First-principles data

r2SCAN gives UMoB$_4$ in Cmmm an atomic volume of 10.6 Å^3/atom.
r2SCAN gives NaMnTe2 in P312 an atomic volume of 26.9 Å^3/atom.
r2SCAN gives Mn$_4$Co$_2$Ge$_3$ in Ima2 an atomic volume of 13.7 Å^3/atom.
r2SCAN gives VWB$_2$ in Amm2 an atomic volume of 9.7 Å^3/atom.
r2SCAN gives K$_2$UTcO$_6$ in P$\bar{6}$m2 an atomic volume of 15.4 Å^3/atom.
r2SCAN predicts that PbSn(BO3)2 in R-3c has an atomic volume of 12.1 Å^3/atom.
r2SCAN gives RaBaPbO$_4$ in P4/mmm an atomic volume of 18.2 Å^3/atom.
r2SCAN+rVV10 gives Sr$_3$CdO$_4$ in R$\bar{3}$m an atomic volume of 15.8 Å^3/atom.
r2SCAN+rVV10 predicts that ordered AlOBr$_{0.5}$Cl$_{0.5}$ in Pmm2 has an atomic volume of 15.6 Å^3/atom.
PBE gives InF in Fm$\bar{3}$m an atomic volume of 21.8 Å^3/atom.
r2SCAN+rVV10 predicts that RhAsTe in P2$_1$3 has an atomic volume of 19.7 Å^3/atom.
r2SCAN gives GdGa$_2$ in P6/mmm an atomic volume of 21.3 Å^3/atom. Experiment gives it a volume of 21.30 Å³/atom (diffraction).
PBE predicts that Rb$_2$AlF$_5$ in P4/mmm has an atomic volume of 19.1 Å^3/atom.
r2SCAN predicts that Na2Al2O(BO3)2 in P-31c has an atomic volume of 11.8 Å^3/atom. Experiment gives it a volume of 11.78 Å³/atom (diffraction).
r2SCAN predicts that BeCrMoO7 in P1 has an atomic volume of 16.2 Å^3/atom.
r2SCAN gives MoB$_2$O$_6$ in Pmn2$_1$ an atomic volume of 12.0 Å^3/atom.